{"formula": "hexagonal MoO3 (molybdenum(VI) oxide)", "sg": "P6_322, no. 182", "xc": "r²SCAN", "volume [Å³/atom]": 11.8, "expt.": "MoO3 (Pnma): volume 12.69 Å³/atom (diffraction)"}
{"formula": "InSbO3", "sg": "R3m", "case": "at 1.5 GPa", "xc": "SG4", "volume [Å³/atom]": 15.4}
{"formula": "orthorhombic MgYNO", "sg": "Pmc2_1, no. 26", "xc": "r²SCAN", "volume [Å³/atom]": 14.4}
{"formula": "NiO", "sg": "R-3m", "xc": "BLYP", "volume [Å³/atom]": 9.6, "expt.": "NiO (Fm-3m): volume 9.08 Å³/atom (diffraction)"}